ZnO [P63mc] (+1% biaxial strain in the (11-20) plane) was studied in r²SCAN+D4, where its volume per atom equals 12 A^3/atom.

Ca3LaFe4C4 [I4mm] (-1.5% biaxial strain in the (100) plane) was studied in r2SCAN, where its volume per atom equals 16 A^3/atom.

Within r²SCAN+D3(BJ), SnS2 [R-3m] (-0.8% biaxial strain in the (0001) plane) is found to have a volume per atom of 23 A^3/atom.

BaHfAs2O8 [C2/m] was studied in r²SCAN+D3(BJ)-ATM, where its volume per atom equals 16 A^3/atom.

MgZnCd5O7 [Cm] was studied in MACE-MPA-0 (machine-learned potential), where its volume per atom equals 15 A^3/atom.

Within rVV10, Sn6SiS8 [F-43m] is found to have a volume per atom of 31 A^3/atom.

AgB [R-3m] was studied in PET-OMat-S (machine-learned potential), where its volume per atom equals 12 A^3/atom.

Within B3LYP, LiVI3 [P63/mmc] (remark: not the ground state) is found to have a volume per atom of 40 A^3/atom.

ordered Rb0.5Na0.5GeH3 [Pm] was studied in PET-OMat-S (machine-learned potential) (remark: doubtful: it relaxed to a cell whose proportions differ from the given one's by over 8%), where its volume per atom equals 19 A^3/atom.

Within r²SCAN+D3(BJ)-ATM, SrCuSi [P63/mmc] is found to have a volume per atom of 22 A^3/atom.

Rb3Cr3Se2S4 [P1] was studied in HSE06, where its volume per atom equals 23 A^3/atom.

ZrTaNb4N6 [P-6m2] was studied in PET-MAD-S 1.6 (machine-learned potential), where its volume per atom equals 11 A^3/atom.

Within r2SCAN, Mg5CdSe6 [P31m] is found to have a volume per atom of 27 A^3/atom.

alpha′-CoFe (-1.2% biaxial strain in the (110) plane) was studied in MEAM (force field), where its volume per atom equals 11 A^3/atom. Experiment gives unstrained CoFe (Pm-3m) a volume of 11.66 Å³/atom (diffraction).

ZnAl2SnO6 [P-3m1] was studied in r²SCAN+D3(BJ), where its volume per atom equals 11 A^3/atom.

Within rMS-RPBEl, BeO [F-43m] is found to have a volume per atom of 7 A^3/atom. In experiments on BeO (P63mc), the volume is 6.90 Å³/atom (diffraction).

Within PET-OMat-S (machine-learned potential), Sc3GaAlN5 [R3m] (+1.5% uniaxial strain along [0001]) is found to have a volume per atom of 13 A^3/atom.

YZrCu2Ge2 [P-6m2] was studied in LDA, where its volume per atom equals 17 A^3/atom.

HfSc2Au [P4/mmm] was studied in HISS, where its volume per atom equals 22 A^3/atom.

MgZn2S2Se [I-4m2] was studied in PBEsol, where its volume per atom equals 21 A^3/atom.

ordered CdS0.2Te0.8 [Imm2] was studied in HSE06, where its volume per atom equals 33 A^3/atom.

Zr2PtSi2 [Immm] was studied in BEEF-vdW, where its volume per atom equals 17 A^3/atom.

Sc2H2IBr3 [P3m1] was studied in PET-MAD-S 1.6+D3(BJ) (machine-learned potential), where its volume per atom equals 20 A^3/atom.

Within EAM (force field), TaMo5 [P2/m] (-2% uniaxial strain along [100]) is found to have a volume per atom of 16 A^3/atom.

Within LDA, NiAgAl2 [R3m] is found to have a volume per atom of 14 A^3/atom.

BaCdBO3F [P-6] was studied in r2SCAN, where its volume per atom equals 15 A^3/atom.

Within HSE12s, ordered In0.75Al0.25As [R3m] (+0.8% uniaxial strain along [11-20]) is found to have a volume per atom of 27 A^3/atom.

Within LDA, ordered In0.5Al2.5P2Bi [P3m1] is found to have a volume per atom of 24 A^3/atom.

Within PBEsol, Ge2Si [I-4m2] is found to have a volume per atom of 22 A^3/atom.

Within r2SCAN, C16 Zr2Ni is found to have a volume per atom of 18 A^3/atom. Measurements on it find a volume of 18.32 Å³/atom (diffraction).

Ga3AlSb2As2 [Fmm2] was studied in PET-OMat-S (machine-learned potential), where its volume per atom equals 27 A^3/atom.

Within PBEsol, HfRh4Zn2Ga [P4/mmm] is found to have a volume per atom of 14 A^3/atom.